## Al8Fe3KO17 [Cm, no. 8]
r2SCAN results
total magnetic moment per atom: 0.17 μ_B/atom

## IrLi8O6 [R-3, no. 148], pressure: 2.5 GPa
LDA results
total magnetic moment per atom: 0.07 μ_B/atom

## V3Sb2Se3 [P-62m, no. 189]
PBEsol results
total magnetic moment per atom: 0.46 μ_B/atom

## Al4CoNd [Pmma, no. 51]
PBEsol results
total magnetic moment per atom: 0.55 μ_B/atom

## VNbO4 [I41md]
PBE results
total magnetic moment per atom: 0.33 μ_B/atom

## Ni9PtFe2 [P4/mmm, no. 123], +2% equibiaxial strain in (001)
PBE results
total magnetic moment per atom: 0.94 μ_B/atom

## ZrMoS4, nanosheet, same cell size and shape as HfZrS4
PBEsol results
total magnetic moment per atom: 0.30 μ_B/atom

## HgRu3C [Pm-3m, no. 221], -2% axial strain in the [110] direction
PBE results
remark: doubtful
total magnetic moment per atom: 0.14 μ_B/atom

## MnPt [P4/mmm, no. 123], +3% strain along [001], no Poisson relaxation
PBEsol results
total magnetic moment per atom: 0.00 μ_B/atom

## α-Co [P6_3/mmc, no. 194], -1.6% equibiaxial strain in (0001)
PW91 results
total magnetic moment per atom: 1.55 μ_B/atom
lab value: unstrained Co (P63/mmc): saturation moment per atom 1.72 μB (single crystal, Magnetization curves down to 2.4 K)

## Hf2VN3 [Immm], spins ferromagnetic
HSEsol results
total magnetic moment per atom: 0.36 μ_B/atom

## Sn2V [P6_422, no. 181], +1.2% axial strain in the [0001] direction
PW91 results
total magnetic moment per atom: 0.19 μ_B/atom

## NiPd [R-3m, no. 166], relaxed from the CuPt structure type
PBE results
total magnetic moment per atom: 0.50 μ_B/atom

## FeLiKO2 [Cccm, no. 66]
r2SCAN results
total magnetic moment per atom: 0.00 μ_B/atom

## Bi2Fe2Co2O9 [P21/c]
PBE+U results
total magnetic moment per atom: 0.00 μ_B/atom

## Zn2MnCs3F9 [P6_3/mmc, no. 194]
r2SCAN results
total magnetic moment per atom: 0.33 μ_B/atom

## Co2SrP2 [I4/mmm, no. 139]
r2SCAN results
total magnetic moment per atom: 0.20 μ_B/atom

## VTiO3 [R3c, no. 161], same cell size and shape as CrVO3
HSE06 results
total magnetic moment per atom: 0.21 μ_B/atom

## MgGd3AlS7 [P63]
PBE+U results
total magnetic moment per atom: 1.75 μ_B/atom

## MgCo6Ga6 [P6/mmm]
PBE results
total magnetic moment per atom: 0.24 μ_B/atom

## VLi5P2O9 [I4/mcm, no. 140], +0.5% equibiaxial strain in (100)
PBE results
total magnetic moment per atom: 0.12 μ_B/atom

## Ta2Ti [Fd-3m, no. 227]
WC results
total magnetic moment per atom: 0.26 μ_B/atom

## CuMnO2 [C2/m], +1.8% shear strain between [001] and [010]
r2SCAN results
remark: not the ground state
total magnetic moment per atom: 1.00 μ_B/atom

## Sr2TiRuO6 [P4/mmm], on the lattice of Sr2HfRuO6
PBE results
total magnetic moment per atom: 0.20 μ_B/atom

## PtVSSe3 [P3m1, no. 156], shear strain of +3% between the [1-100] and [0001] directions
PBEsol results
total magnetic moment per atom: 0.21 μ_B/atom

## NiMnInAl [P4/mmm, no. 123], +3% biaxial strain parallel to (001), zero out-of-plane strain
PBEsol results
total magnetic moment per atom: 0.68 μ_B/atom

## Sr3CuCrO6 [C2/c]
r2SCAN results
total magnetic moment per atom: 0.00 μ_B/atom

## Ni2PtMn [Cmmm, no. 65]
PBEsol results
remark: not the ground state
total magnetic moment per atom: 1.26 μ_B/atom

## Gd2Mo4Si3C3 [Cmcm]
PBE+U results
total magnetic moment per atom: 0.00 μ_B/atom

## FeAgMgF6 [P321, no. 150]
r2SCAN results
total magnetic moment per atom: 0.56 μ_B/atom

## Al2RhMnLa2 [P2_1/m, no. 11]
PBE results
total magnetic moment per atom: 0.00 μ_B/atom

## TiP [P-6m2, no. 187]
AM05 results
total magnetic moment per atom: 0.31 μ_B/atom